Computed values

BaYSe2F [No. 123]; r²SCAN+D3(BJ); conduction-band effective mass 0.34 m₀
tungsten diphosphide [No. 12], -1.5% uniaxial strain along [100]; HSE06; calculated electronic band gap 0.00 eV [expt.: unstrained WP2 (Cmc21): band gap = 0 eV (a metal, no gap)]
wurtzite BeO [P63mc]; SCAN; mean atomic volume 6.8 Å³/atom [expt.: volume = 6.90 Å³/atom (diffraction)]
Hf3Si2 [No. 127], -1% biaxial strain in the (001) plane; HSE12s+SOC; density of states within about 0.2 eV of the Fermi energy 0.498 states/eV per atom
CsNaSn2Cl6 [No. 146]; PBEsol; mean atomic volume 31.3 Å³/atom
AgIrCuAl3 [P2/m]; SevenNet-0 (machine-learned potential) (remark: without LO-TO splitting); highest Γ-point phonon frequency 368 cm-1
La2CaNi2 [No. 65]; r2SCAN; mean atomic volume 26.7 Å³/atom
InGaB2N4 [I-42m], at 3 GPa; PBEsol (remark: without LO-TO splitting); highest Γ-point phonon frequency 907 cm-1
Y2ZrP3 [I4/mmm]; r2SCAN; heat of formation -1.74 eV/atom
molybdenum monophosphide [No. 187], -2% biaxial strain in the (11-20) plane; BLYP; calculated electronic band gap 0.00 eV [expt.: unstrained MoP (P-6m2): band gap = 0 eV (a metal, no gap)]
D019 Fe3Ga, +1.6% biaxial strain in the (10-10) plane, other dimensions held; PBEsol; minimum optical phonon frequency ω_min at the Γ point (imaginary modes negative) 133.6 cm-1
Zn3Y [No. 221]; TM; calculated electronic band gap 0.00 eV